At the r2SCAN level, Bi3O4Cl (C2/c) shows a lattice constant a of 19.464 Å, a unit-cell parameter b of 5.690 Å and a cell length c of 5.731 Å. According to PBE, cubic Laves phase CaAl2 has a lattice constant a of 8.014 Å. In the lab, it shows a = 8.02 Å (C15 Laves). According to revPBE+D3, cubic Laves phase LuAl2 has a lattice constant a of 7.618 Å. In experiments on it, a = 7.744 Å (powder XRD). According to BLYP, T′-neodymium cuprate (I4/mmm) has a lattice constant a of 4.025 Å and a cell length c of 12.551 Å. Experiment gives it a = 3.941, c = 12.163 Å (Nd2CuO4 type (T')).